| Crystal | Space group | System | Method | Remark | Result | observed |
|---|---|---|---|---|---|---|
| Zn2Rh3Sb(11-20) surface | P-3m1, trigonal | 4.3 Å slab | HSE06 | doubtful: it includes the strain energy of another functional's geometry | surface energy 1.5 J/m² | - |
| GaNi2Pt(100) surface | I-4m2, tetragonal | 3.7 Å slab | r2SCAN | - | density of states within about 0.2 eV of the Fermi level 1.139 states/eV per atom | - |
| MnTl2Cl2Br4(101) surface | I4/mmm, tetragonal | 17.1 Å slab | PBEsol | - | electron affinity 5.7 eV | - |
| PdSrSb(11-20) surface | P-6m2, hexagonal | 6.8 Å slab | HISS+SOC | - | work function 4.0 eV | - |
| akimotoite (MgSiO3) | R-3, rhombohedral | Ir_{Mg}, 1/14 substitution | HSE06 | doubtful | calculated widest gap near the Fermi level 1.955 eV | undoped MgSiO3 (enstatite, Pbca): band gap 8.8 eV (300 K, normal-incidence specular reflectance) |
| Al5Ba5P | P-6m2, hexagonal | - | r2SCAN | - | density of states within about 0.4 eV of the Fermi level 0.368 states/eV per atom | - |
| MoNbSe3Te | Pmn21, orthorhombic | two-dimensional structure, 3-layer stack | r2SCAN+D3(BJ) | - | mean distance to the nearest neighbour 2.584 Å; height between the outermost atoms 16.77 Å; mean spacing of the layers 6.607 Å | - |
| In5P2As3 | I-4m2 | - | HISS | - | calculated smallest direct gap 1.067 eV | In5P2As3 (alloy, F-43m): band gap 0.79 eV (film, 77 K, photoluminescence) |
| MoW3S2Se6 | P-6m2, hexagonal | neutral V_{Se} (site 2 of 3), 36-atom supercell, referenced to the pure elements | PBEsol | doubtful: it includes the strain energy of another functional's geometry | formation energy 3.1 eV | - |
| Pd6SrSi4 | P-6m2, hexagonal | neutral Si_{Pd} (11-fold site), 33-atom supercell, referenced to the pure elements | MACE-MPA-0 (machine-learned potential) | - | formation energy 2.3 eV | - |
| Al3As2Sb | Pmn21, orthorhombic | Si_{Al} (next to 4 As), 1/12 substitution | r2SCAN | doubtful | substitution energy 2.2 eV | - |
| FeVF6 | R-3, rhombohedral | Mn_{Fe}, 1/4 substitution | PBEsol | doubtful: the moment doesn't fit the electron count, so bands are partly filled on this k-mesh | density of states within about 0.4 eV of the Fermi level 0.565 states/eV per atom; spin polarisation near the Fermi level -82.33 %; net spin moment of the cell 12.89 μB; largest spin moment on one atom 4.170 μB | - |
| CuAu-type InCuSe2 | - | - | r2SCAN | - | lattice constant a 4.124 Å; lattice constant c 5.784 Å; density 5.677 g/cm³; mean distance to the nearest neighbour 2.474 Å; mean distance from Se to its 4 nearest neighbours 2.522 Å | InCuSe2 (I-42d): density 5.75 g/cm³ |
| La5Si2Sb | Fmmm | neutral La vacancy (site 1 of 3), 32-atom cell | PBEsol | - | density of states within about 0.4 eV of the Fermi level 1.108 states/eV per atom | - |
| RhMnSe4 | P2/m | sheet, 1 layer | rev-vdW-DF2 | - | magnetic moment 0.5 μB per atom | - |
| Ag2AlBO4 | I-4 | (100) surface, 7.2 Å film | r2SCAN | - | ionization energy 5.6 eV | - |
| VTa3Hf2C6 | C2/m, monoclinic | - | HSE12 | - | density of states within about 0.4 eV of the Fermi level 0.207 states/eV per atom | - |
| Sn6Nb6Ca | P6/mmm, hexagonal | In_{Sn} (site 1 of 3), 1/12 substitution | TM | - | density of states within about 0.4 eV of the Fermi level 0.577 states/eV per atom | - |
| Ru5Rh | - | (100) film, about 12 Å thick ({10-11} on the underlying hexagonal axes), with Ni for the outermost Ru | HISS | - | calculated band gap 0.0 eV | - |
| FeRaLiF6(11-20) surface | P312, trigonal | 5.3 Å slab | HISS | - | calculated band gap 6.4 eV | - |
| GaInN2(010) surface | Pmc21, orthorhombic | 11.6 Å slab | HSE12 | - | ionization energy 5.5 eV | - |
| double perovskite OsCuSr2O6(100) surface | - | 10.7 Å slab | r2SCAN+D3(BJ)-ATM | doubtful: it includes the strain energy of another functional's geometry | surface energy 1.1 J/m² | - |
| Y3GeTe2(10-10) surface | P-3m1, trigonal | 11.0 Å slab | r2SCAN | - | work function 3.4 eV | - |
| Cd2HgTe3 | Cmc21 | (100) surface, 13.8 Å film | r2SCAN+rVV10 | - | electron affinity 4.0 eV | - |
| PtSnS3Se | C2/m, monoclinic | - | r2SCAN | - | lattice constant a 12.51 Å; lattice constant b 7.276 Å; lattice constant c 7.360 Å | - |
| CuPt2Ti(100) surface | I4/mmm, tetragonal | 3.9 Å slab | r2SCAN | - | mean distance to the nearest neighbour 2.599 Å; distance between the film's outermost nuclei 2.237 Å; shortest distance between two atoms 2.578 Å | - |
| Fe6GaGe | Fm-3m | - | PBEsol | - | density of states within about 0.4 eV of the Fermi level 0.682 states/eV per atom; spin polarisation near the Fermi level -41.45 %; shear modulus (Hill average) 83.78 GPa; Young's modulus (Hill average) 221.4 GPa; highest zone-centre vibration of the computed cell 320.6 cm⁻¹; largest spin moment on one atom 2.233 μB | - |
| KNbO3 | P4mm | - | r2SCAN | - | lattice constant a 3.976 Å; lattice constant c 4.107 Å | a = 3.996, c = 4.063 Å (tetragonal perovskite, powder neutron diffraction) |
| Ru3V2Zr | P4/mmm, tetragonal | - | SevenNet-0 (machine-learned potential) | without LO-TO splitting | highest zone-center phonon 258 cm⁻¹ | - |
| YScAu2Ga2 | P-3m1 | - | PBEsol | - | volume 19 Å³ per atom | - |
| Pt9Ti2Ge | P4/mmm, tetragonal | - | r2SCAN+rVV10 | - | density of states within about 0.4 eV of the Fermi level 0.497 states/eV per atom | - |
| Au2Nb3 | I4/mmm, tetragonal | - | r2SCAN | - | lattice constant a 3.402 Å; lattice constant c 15.29 Å | a = 3.38, c = 15.18 Å (diffraction) |